- Co2AgCu (P4mm), (110) surface, 3.8 Å film: GGA-PBE WF 4.68 eV
- Ti₆CN₅ (Cmmm): GGA-PBE D(E) averaged from about 0.4 eV below to about 0.4 eV above EF 0.385 states/eV per atom, Hill shear modulus 195.9 GPa, aggregate Young's modulus Y (VRH) 474.6 GPa
- wurtzite MgO (P63mc), In substituting for Mg, 1 in 18: TPSS calculated largest energy gap near the Fermi level 2.896 eV, calculated occupied-unoccupied gap 0.000 eV; vs observed: undoped MgO (magnesia, Fm-3m): band gap = 7.8 eV
- LuAlO3 (R32): mBJ CBM effective mass 0.51 mₑ
- Ba₂SnO₄, thin (001)-oriented layer, about 13 Å thick, with Pb for the outermost Ba: WC EA 2.85 eV
- TiNb3C2N2 (P3m1), Hf substituting for Nb (site 5 of 6), 5.56% Hf: GGA-PBE D(E) averaged from about 0.4 eV below to about 0.4 eV above EF 0.543 states/eV per atom
- Ti2Sn (P63/mmc), (11-20) surface, 9.4 Å film: LDA WF 4.54 eV
- GaHg(001) slab (P2₁3), 5.7 Å film: GGA-PBE mean nearest-neighbour (NN) spacing 2.830 Å, film thickness (nucleus to nucleus) 3.198 Å, separation of the closest pair of atoms 2.814 Å
- Ba₂N(112̄0) slab (R3̄m), 8.1 Å film: r2SCAN+D3(BJ)+SOC D(E) averaged from about 0.2 eV below to about 0.2 eV above EF 0.378 states/eV per atom
- ScInN2 (C2/m), (010) surface, 8.2 Å film: GGA-PBE γ_surf 2.01 J/m²
- chalcopyrite MgSiN₂(110) slab, 9.8 Å film: HSE06@PBE calculated lowest direct band-gap energy E_dir 4.141 eV; vs observed: MgSiN2 (Pna21): smallest direct gap = 6.35 eV (film, optical transmittance)
- rocksalt KH: HSE06 calculated lowest direct band-gap energy E_dir 4.516 eV
- Au₂Cu₃(001) slab (C2/m), 11.1 Å film: GGA-PBEsol D(E) averaged from about 0.2 eV below to about 0.2 eV above EF 0.307 states/eV per atom
- Ir₂ZnSi₂(0001) slab (P3̄m1), 5.5 Å film: WC (remark: doubtful: it includes the strain energy of another functional's geometry) γ_surf 1.31 J/m²
- ordered GaTe₀.₂₅Se₀.₅S₀.₂₅ (P2/m), 2D slab, 2 layers: PBE+D3(BJ) VBM depth below vacuum 5.24 eV
- HfCo₂Si (P4/mmm): GGA-PBEsol B0 198 GPa
- Au6Cu (R-3m), (11-20) surface, 5.8 Å film: GGA-PBE γ_surf 0.94 J/m²
- ordered GaTe₀.₅Se₀.₅ (P6₃mc): PET-OMat-S+D3(BJ) (machine-learned potential) lowest q = 0 optical phonon frequency ν_opt (minus sign if imaginary) 17.35 cm^-1
- ScTiN2 (P4/mmm): r²SCAN (remark: doubtful: it includes the strain energy of another functional's geometry) alloy formation enthalpy from the Fm3̄m parent compounds TiN and ScN 38.16 meV/atom
- LaSO(110) slab (Cmce), 8.2 Å film: PBE+D3(BJ) (remark: doubtful: it includes the strain energy of another functional's geometry) γ_surf 1.11 J/m²
- MoSSe, phosphorus-on-sulfur substitution in a sheet, under +1% of biaxial strain in its plane, 1 in 12: HSE06 (remark: doubtful) EA 4.90 eV
- ordered Mg₀.₂₅Zn₀.₇₅O (Cm), nitrogen-on-oxygen substitution (site 1 of 4), under -2.4% of biaxial strain in the (11-20) plane, 1 in 16: GGA-PBEsol energy of substitution 5.68 eV
- NiAs-type SnCu (P63/mmc): PET-OMAD-S (machine-learned potential) enthalpy of formation -0.06 eV/atom
- ScFeGe (P31m), neutral missing germanium atom (next to 6 Fe and 3 Sc), 27-atom cell: GGA-PBE average outward breathing displacement of the defect's nearest neighbours -0.135 Å, largest displacement magnitude among host-lattice atoms 0.442 Å
- orthorhombic NiGe(001) slab (Pnma), 5.7 Å film: GGA-PBEsol γ_surf 1.61 J/m²
- KFe₂As₂ (I4/mmm): GGA-PBE a-axis length 3.742 Å, unit cell dimension c 14.22 Å, density ρ 5.016 g/cm3, mean nearest-neighbour (NN) spacing 2.553 Å, separation of the closest pair of atoms 2.339 Å; vs observed: a = 3.842 Å
- KNaNiF6 (F-43m): MS2 enthalpy of formation -2.24 eV/atom
- γ-GaSe (R3m), neutral lithium interstitial, 28-atom cell, Ga-rich: vdW-DF-C09 (remark: doubtful: it includes the strain energy of another functional's geometry) formation energy E_f -0.15 eV
- Ni₈Mg₃MnSn₄ (Pm3̄m): SevenNet-0 (machine-learned potential) Hill shear modulus 19.39 GPa, aggregate Young's modulus Y (VRH) 55.39 GPa, highest zone-center phonon frequency of the computed cell 262.1 cm^-1, alloy formation enthalpy from the Fm3̄m parent compounds Ni₂MnSn and Ni₂MgSn -0.569 meV/atom, Poisson's ratio (Hill) 0.428
- NaCl-type ScBi(110) slab, 14.7 Å film: GGA-PBE (remark: doubtful: it includes the strain energy of another functional's geometry) γ_surf 0.86 J/m²
- rh-In₂O₃(0001) slab, 9.7 Å film: HSE06@PBE EA 4.68 eV; vs observed: In2O3 (Ia-3): electron affinity = 4.5 eV
- ordered Mg₀.₅Cd₀.₂₅Zn₀.₂₅O (P4/mmm), neutral fluorine interstitial, 32-atom cell: HSE03 calculated largest energy gap near the Fermi level 1.951 eV, calculated occupied-unoccupied gap 0.000 eV, largest local magnetic moment (spin contribution) 0.159 μB